- HfN₃V₂ [P6̄m2, #187]: DFT-HSE06 calculated band gap 0.00 eV
- YSi₂ (yttrium disilicide) [C2/m, #12]: DFT-PBEsol calculated band gap 0.00 eV; vs measured: YSi2 (phase not stated): band gap = 0 eV (metallic, no gap)
- Al₃GaN₄ [Amm2, #38]: GW (G0W0 from HSE06) calculated band gap 4.94 eV; vs measured: Al0.75Ga0.25N (alloy, wurtzite, P63mc): band gap = 5.25 eV (film, 300 K, deep-UV photoluminescence)
- ScSiZr₂ [I4̄m2, #119]: DFT-HSE06 calculated band gap 0.00 eV
- AsK₂PZn₂ [P6̄m2, #187]: DFT-r2SCAN calculated band gap 0.99 eV
- F₂O₂Pb₂Sr [C2/m, #12]: CAM-B3LYP calculated band gap 6.19 eV
- Al₃B₄N₇ [R3m, #160], P = 2.5 GPa: sX-LDA calculated band gap 4.07 eV
- BaCaTe2 [P4/mmm]: vdW-DF3-opt1 calculated band gap 1.49 eV
- PbS₈SnW₂ [P1, #1]: DFT-HSE06 calculated band gap 0.00 eV
- GeIrTa [F4̄3m, #216], biaxially strained by -1% in the (110) plane: DFT-r2SCAN calculated band gap 1.10 eV; vs measured: unstrained GeIrTa (cubic half-Heusler (LiAlSi-type), F-43m): band gap = 1.64 eV (ceramic, 300 K, UV-vis diffuse reflectance)
- AgOSc [P4/nmm, #129], keeping the LuAgO lattice: DFT-HSE06 calculated band gap 0.00 eV
- Ga₅P₄Sb [Imm2, #44]: DFT-HSE06 calculated band gap 1.40 eV